{"compound": "Ag2Ga2TeSe3", "space_group": "Fmm2", "method": "PBEsol", "average volume per atom [Å3/atom]": 25.6}
{"compound": "BN", "space_group": "F-43m", "method": "PBEsol", "average volume per atom [Å3/atom]": 5.9, "lab value": "volume 5.91 Å³/atom (diffraction)"}
{"compound": "MnFe2Nb2O8", "space_group": "C2/c, monoclinic", "method": "PBE+U", "average volume per atom [Å3/atom]": 12.2}
{"compound": "hafnium zirconate (HfZrO4)", "space_group": "P21/m, monoclinic", "method": "PBEsol", "average volume per atom [Å3/atom]": 10.9}
{"compound": "Cu2TlSe2", "space_group": "I4/mmm, tetragonal", "system": "+3% axial strain in the [100] direction", "method": "PBEsol", "average volume per atom [Å3/atom]": 20.4}
{"compound": "β-gallium sesquioxide", "space_group": "C2/m, monoclinic", "method": "PBEsol", "average volume per atom [Å3/atom]": 10.6, "lab value": "volume 10.44 Å³/atom (273 K, diffraction)"}
{"compound": "tantalum dioxide bromide (TaO2Br)", "space_group": "P42/mmc, tetragonal", "system": "pressure: 4.5 GPa", "method": "PET-MAD-S 1.6+D3(BJ) (machine-learned potential)", "average volume per atom [Å3/atom]": 19.6}
{"compound": "Ge2Ga2S5", "space_group": "P-3m1, trigonal", "method": "rev-vdW-DF2", "average volume per atom [Å3/atom]": 19.3}
{"compound": "HfSSe", "space_group": "P3m1, trigonal", "method": "PBE+D3(BJ)", "average volume per atom [Å3/atom]": 23.0}
{"compound": "Al4Ga3P5As2", "space_group": "R3m, rhombohedral", "method": "PW91", "average volume per atom [Å3/atom]": 21.9}
{"compound": "CoNiPI", "space_group": "P3m1, trigonal", "method": "rev-vdW-DF2", "average volume per atom [Å3/atom]": 19.4}
{"compound": "CaBi2Pb", "space_group": "P4/mmm, tetragonal", "system": "+1% axial strain in the [100] direction", "method": "PBEsol", "average volume per atom [Å3/atom]": 29.6}
{"compound": "TaVCSi", "space_group": "R3m, rhombohedral", "system": "+0.75% (0001) biaxial strain", "method": "PBE", "average volume per atom [Å3/atom]": 13.1}
{"compound": "BaCu2SnSe4", "space_group": "Ama2", "system": "-0.8% biaxial strain in the (100) plane", "method": "PET-OMAD-S (machine-learned potential)", "average volume per atom [Å3/atom]": 25.5, "lab value": "unstrained BaCu2SnSe4 (Ama2): volume 26.37 Å³/atom (298 K, diffraction)"}
{"compound": "Hf2RuSiO8", "space_group": "P-4m2, tetragonal", "system": "pressure: 1.5 GPa", "method": "MACE-MPA-0 (machine-learned potential)", "average volume per atom [Å3/atom]": 10.5}
{"compound": "ZrO2", "space_group": "P42/nmc", "method": "revPBE", "average volume per atom [Å3/atom]": 11.8, "lab value": "volume 11.13 Å³/atom (diffraction)"}
{"compound": "Cr2Si", "space_group": "P-3m1", "method": "PET-OMat-S (machine-learned potential)", "average volume per atom [Å3/atom]": 12.0}
{"compound": "MgNi4O8", "space_group": "R-3m", "method": "PBEsol", "average volume per atom [Å3/atom]": 10.2}
{"compound": "ScGaN2", "space_group": "I41/amd, tetragonal", "method": "MACE-MPA-0 (machine-learned potential)", "average volume per atom [Å3/atom]": 10.7}
{"compound": "PbAl2HfO6", "space_group": "I-42m, tetragonal", "system": "pressure: 10 GPa", "method": "PBEsol", "average volume per atom [Å3/atom]": 9.9}
{"compound": "Sm-type elemental lithium", "method": "PET-MAD-S 1.6 (machine-learned potential)", "average volume per atom [Å3/atom]": 21.1, "lab value": "volume 21.06 Å³/atom (20 K, diffraction)"}
{"compound": "CsCrP2Se7", "space_group": "C2, monoclinic", "system": "+0.5% axial strain in the [100] direction", "method": "PBE", "average volume per atom [Å3/atom]": 31.9}
{"compound": "Ge3Si3N8", "space_group": "P3, trigonal", "method": "PBEsol", "average volume per atom [Å3/atom]": 11.6}
{"compound": "KBiTi2O6", "space_group": "C2/m, monoclinic", "method": "PBE", "average volume per atom [Å3/atom]": 16.7}
{"compound": "fluorite-type cobalt disilicide", "system": "pressure: 10 GPa", "method": "LDA", "average volume per atom [Å3/atom]": 11.7, "lab value": "CoSi2 (Fm-3m) at ambient pressure: volume 12.87 Å³/atom (diffraction)"}
{"compound": "tin monocarbide (SnC)", "space_group": "R3m, rhombohedral", "method": "PET-OMat-S (machine-learned potential)", "average volume per atom [Å3/atom]": 16.7}
{"compound": "W6GaAl", "space_group": "Pm-3, cubic", "system": "+1.2% axial strain in the [110] direction", "method": "PBEsol", "average volume per atom [Å3/atom]": 15.3}
{"compound": "cubic lead hafnium oxide", "system": "4 GPa, Pmmm initial configuration", "method": "PBEsol", "average volume per atom [Å3/atom]": 13.6, "lab value": "PbHfO3 (Pbam) at ambient pressure: volume 13.97 Å³/atom (diffraction)"}
{"compound": "CoNiGe2", "space_group": "Pmm2, orthorhombic", "method": "PBEsol", "average volume per atom [Å3/atom]": 12.6}
{"compound": "Ga3AlO6", "space_group": "Cm, monoclinic", "method": "PBEsol", "average volume per atom [Å3/atom]": 10.2}
{"compound": "α-titanium nitride bromide", "space_group": "Pmmn, orthorhombic", "system": "-0.75% (001) biaxial strain", "method": "PBE+D3(BJ)", "average volume per atom [Å3/atom]": 17.9, "lab value": "unstrained TiNBr (Pmmn): volume 18.26 Å³/atom (diffraction)"}
{"compound": "In2GaAl2N5", "space_group": "Cm, monoclinic", "method": "PBE", "average volume per atom [Å3/atom]": 12.8}